{"compound": "orthorhombic O3 Pt1 Sr1", "space_group": "Cmcm", "method": "r2SCAN meta-GGA", "cell volume per atom [Å^3/atom]": 12.5}
{"compound": "scheelite-type AgTcO₄", "experimental value": "volume 13.84 Å³/atom (100 K, diffraction)", "method": "DFT-LDA", "cell volume per atom [Å^3/atom]": 12.3}
{"compound": "monoclinic Ba2 F1 N2", "space_group": "C2/c", "system": "+2% equibiaxial strain in (001)", "method": "HSE06 hybrid DFT", "cell volume per atom [Å^3/atom]": 20.8}
{"compound": "epsilon-Fe2N-type W₂C", "method": "DFT-LDA", "cell volume per atom [Å^3/atom]": 12.2}